DFT results

Crystal & Space group & Theory & Remark & Energy of formation [eV per atom] & experimental value \\
\hline
Nb2CuC MAX phase & - & HSE06 & doubtful: it includes the strain energy of another functional's geometry & -0.3 & - \\
Cu2AlTeSe2 & Cmc21 & PET-MAD-S 1.6 (machine-learned potential) & - & -0.5 & - \\
chalcopyrite CuBS2 & - & MACE-MPA-0 (machine-learned potential) & - & -0.3 & - \\
Mg6SeS2Te3 & P31m & r2SCAN-L & - & -1.2 & - \\
La2RhSn4 & Amm2 & optB88-vdW & doubtful: it includes the strain energy of another functional's geometry & -0.6 & - \\
Sc3Zn2Ga & P-3m1 & PBEsol & - & -0.5 & - \\
Y3Cu3PdGa4 & Imm2 & PBEsol & - & -0.6 & - \\
ordered In0.75Al0.125Ga0.125As0.75P0.25 & I4/mmm & MS1 & doubtful: it includes the strain energy of another functional's geometry & 0.0 & - \\
InGa7P5As3 & Cm & PBEsol & - & -0.3 & - \\
ZrRu & Cmcm & BLYP & - & -0.6 & ZrRu (Pm-3m): formation enthalpy = -137 kJ/mol (calorimetry) \\
Pd6ZnIn5 & C2/m & BEEF-vdW & doubtful: it includes the strain energy of another functional's geometry & -0.5 & - \\
AuAsS & Pca21 & LDA & doubtful: it includes the strain energy of another functional's geometry & 0.0 & - \\